First-principles data

orthorhombic intermetallic TbAu2Pb5 [#38] | r2SCAN (remark: 4f moments left out) | magnetic moment 0.00 μB per atom
cubic lithium iron chloride (Li6FeCl8) [#225] | r2SCAN+U | magnetic moment 0.00 μB per atom
hexagonal silver scandium oxide (AgScO2) [#194] | PBE | volume 14.1 Å³ per atom
orthorhombic calcium cadmium phosphide (Ca2CdP2) [#36] | PBE | volume 24.0 Å³ per atom; vs lab value: volume = 23.95 Å³/atom (296 K, diffraction)
monoclinic cesium rubidium bismuth chloride (Cs2RbBiCl6) [#14] | r2SCAN+rVV10 | formation energy -1.95 eV per atom
Mn3Ru [P4/mmm] | r2SCAN | shear modulus 77 GPa | Young's modulus 194 GPa
tetragonal barium magnesium mercury arsenide (BaMgHgAs2) [#119] | r2SCAN+rVV10 | magnetic moment 0.00 μB per atom
tetragonal cobalt chromate (CoCrO4) [#82] | r2SCAN+U | theoretical least direct gap 1.98 eV
cubic intermetallic LiNi2Al [#225] | PBE | volume 11.5 Å³ per atom
orthorhombic Ba5 I4 O3 [#44] | r2SCAN+rVV10 | volume 33.7 Å³ per atom
orthorhombic calcium hafnate (CaHfO3) [#74] | r2SCAN | theoretical band gap 4.60 eV
rhombohedral titanium hydride (Ti4H5) [#166] | r2SCAN | volume 8.5 Å³ per atom